[PBE] perovskite BaSnO₃ (remark: doubtful): static dielectric constant = 23 [lab value: static permittivity = 18 (298 K, at 2.5 MHz)]
[r2SCAN+rVV10] HfRuC (P6̄2m): density of states within about 0.2 eV of the Fermi level = 0.448 states/eV per atom
[PBE] rutile-type SiO₂: volume = 8 Å³ per atom [lab value: volume = 7.77 Å³/atom (diffraction)]
[PBE] MnZnOTe (P3m1), +2% biaxial strain in the (0001) plane, other dimensions held: mean distance to the nearest neighbour = 2.211 Å, shortest distance from Te to its first shell of neighbours = 2.590 Å, longest distance from Te to its first shell of neighbours = 2.839 Å
[PBE0@PBE] ordered Sn₀.₅Si₀.₅O₂ (Cmmm), (001) plane strained biaxially by +1%: theoretical smallest direct gap = 4.589 eV
[PBE] NbSe₂, free-standing 2D crystal: work function = 5.5 eV
[r2SCAN] YScIn₂N₄ (R3̄m), -3% strain applied along the [112̄0] axis: mean transverse strain = 0.798 %
[PBE] ordered TiGa₀.₅Al₀.₅ (Cmmm): transverse speed of sound in a polycrystal = 3.675 km/s, elastic Debye temperature = 482.1 K
[MACE-MPA-0 (machine-learned potential)] B31 NiSi, (001) plane strained biaxially by +0.5%: volume = 12 Å³ per atom [lab value: unstrained NiSi (Pnma): volume = 12.15 Å³/atom (diffraction)]
[r2SCAN] HfB₂ (P6/mmm), at the lattice parameters of TiB₂: bulk modulus = 445 GPa [lab value: HfB2 (P6/mmm): bulk modulus = 282 GPa (powder, radial X-ray diffraction under pressure)]
[PET-OMAD-S+D3(BJ) (machine-learned potential)] SnTiS4 (P-3m1) (remark: without LO-TO splitting): highest zone-center phonon frequency = 375 cm⁻¹
[r2SCAN+D3(BJ)] HfSnSSe₃ (P3m1), (0001) plane strained biaxially by -1%: hole mass (harmonic mean over directions) = 0.287 m_e, energy relative to the unstrained cell = 2.453 meV/atom, mean in-plane stress, positive in tension = -1.555 GPa